First-principles data

BaAl4Se7 [Pc], neutral Se interstitial, 24-atom cell by HSE06 → calculated widest gap near the Fermi level 2.658 eV, calculated gap between filled and empty levels 2.658 eV
Ir-Co-Cu-Al compound IrCoCuAl, (110)-cut slab, about 8 Å thick by GGA-PBEsol → work function 4.90 eV
Mg-La-Zn-Sn compound Mg2LaZn2Sn2, (11-20)-cut slab, about 9 Å thick (on the ordered crystal's own axes), with Cd for the outermost Mg by r²SCAN (remark: doubtful: the cells may differ in a second way, such as a distortion that only some of them made, so their differences needn't come from the stated change) → density of states within about 0.2 eV of the Fermi level 0.303 states/eV per atom
cesium lutetium silver chloride (Cs2LuAgCl6) [Fm-3m], neutral Cs-on-Ag antisite defect (Cs(Ag)), 40-atom cell, from the pure elements by optB88-vdW (remark: doubtful: it includes the strain energy of another functional's geometry) → formation energy -2.31 eV
Fe-Ni compound Fe4Ni5 [I4/mmm], (100) surface, 15.0 Å film by HSE06 (remark: doubtful) → spin polarisation near the Fermi level 6.58 %
Pd-Ag-Sn compound Pd2AgSn [Fm-3m], (110) surface, 4.5 Å film by r2SCAN+SOC → work function 4.48 eV
Ti5Hf2C2N5 [P-1], S substituting for N (next to 6 Ti), 1 in 10 by r²SCAN → density of states within about 0.4 eV of the Fermi level 0.333 states/eV per atom
tungsten nitride (W2N3) [P63/mmc], N-site S (S(N)) (3-fold site), 1 in 24 by HSE06 (remark: doubtful: it includes the strain energy of another functional's geometry) → substitution energy -2.21 eV
titanium molybdenum cobalt silicide (Ti3MoCo2Si3) [Amm2] by HSE06 (remark: doubtful: it includes the strain energy of another functional's geometry) → formation energy -0.65 eV per atom
Rh3Cu [P-6m2], neutral Rh-on-Cu antisite, 36-atom cell by r²SCAN → density of states within about 0.4 eV of the Fermi level 1.448 states/eV per atom
Ca-Pt compound CaPt2 [P63/mmc] by r2SCAN+SOC → density of states within about 0.4 eV of the Fermi level 0.534 states/eV per atom
Fe-Pd-Ni compound Fe4Pd4Ni5 [I4/m], (100) surface, 9.4 Å film by AM05 (remark: doubtful: it includes the strain energy of another functional's geometry) → surface energy 2.40 J/m²
HfZr2N3 [P-6m2], neutral Zr vacancy (site 3 of 3), 48-atom cell by r2SCAN+SOC → density of states within about 0.4 eV of the Fermi level 0.247 states/eV per atom
SnB2O3F2 [P31m] by HISS → calculated band gap 6.29 eV [observed: band gap = 5.1 eV (powder, UV-vis reflectance)]
silver bismuth selenide (Ag3BiSe4) [Pmn21], Se-site As (As(Se)) (site 1 of 3), 1 in 16 by HSE06 → density of states within about 0.4 eV of the Fermi level 0.342 states/eV per atom
rubidium magnesium chromium fluoride (RbMgCrF6) [P312], (11-20) surface, 5.2 Å film by PBEsol+U → electron affinity 4.45 eV
(11-20)-oriented ordered W0.5Mo0.5SiC2 surface [P3m1], 4.6 Å film by r²SCAN → surface energy 2.13 J/m²
3R-MoS2, Mo-site As (As(Mo)), 1 in 16 by LDA → calculated widest gap near the Fermi level 0.411 eV, calculated gap between filled and empty levels 0.000 eV
CuFeSb [R-3m], Li substituting for Cu (6-fold site), 1 in 8 by LDA (remark: doubtful: it includes the strain energy of another functional's geometry) → substitution energy -0.41 eV
barium bismuth oxide (BaBi2O4) [R-3m] by rVV10 → formation energy -1.81 eV per atom
cesium manganese telluride (Cs2Mn3Te4) [Ibam], neutral missing Cs atom (V(Cs)), 36-atom cell, from the pure elements by optPBE-vdW (remark: not the ground state; doubtful: it includes the strain energy of another functional's geometry) → formation energy 2.46 eV
magnesium lead fluoride (Mg2PbF6) [P-31m], neutral Mg self-interstitial (Mg(i)), 27-atom cell by r²SCAN → largest shift of a host atom 1.500 Å
V-Cu compound VCu2, (101)-cut slab, about 10 Å thick ({331} on the underlying cubic axes), with Au for the outermost Cu by optPBE-vdW → density of states within about 0.2 eV of the Fermi level 0.943 states/eV per atom, spin polarisation near the Fermi level -1.41 %, largest spin moment on one atom 0.436 μB
Ir-Rh-Ni-Al compound IrRhNi2Al4 [P4/mmm], (110) surface, 10.4 Å film by r²SCAN → mean distance to the nearest neighbour 2.480 Å, distance between the film's outermost nuclei 8.549 Å, shortest distance between two atoms 2.392 Å
TaPt2S2Se4 [P3m1], neutral Se vacancy (site 1 of 4), 36-atom cell by HSE06+D3(BJ) → density of states within about 0.4 eV of the Fermi level 0.253 states/eV per atom
K2Sn3Te5 [C2/m] by HSE06 → calculated band gap 0.32 eV
lutetium bismuth oxide (Lu2BiO2), (101)-cut slab, about 7 Å thick (on the ordered crystal's own axes), with Sc for the outermost Lu by HSE06 → density of states within about 0.2 eV of the Fermi level 0.194 states/eV per atom
(11-20)-oriented ordered Cd0.6Zn0.4Se0.4Te0.6 surface [R3m], 8.7 Å film by HSE06 → ionization potential 5.94 eV
niobium palladium silicide (Nb2PdSi2) [P4/mbm], Nb-site Hf (Hf(Nb)), 1 in 12 by HSE06 → density of states within about 0.4 eV of the Fermi level 0.407 states/eV per atom
Na2H4NiSe2O10 [P-1], Se-site Nb (Nb(Se)), 1 in 4 by HSE06 (remark: doubtful: two programs disagree under PBEsol) → substitution energy -4.60 eV
yttrium gold silicide (YAuSi) [P63mc], (11-20) surface, 10.6 Å film by optB88-vdW → density of states within about 0.2 eV of the Fermi level 0.306 states/eV per atom
Mo-Co compound Mo3Co5 [Cmmm] by r²SCAN → bulk modulus 279 GPa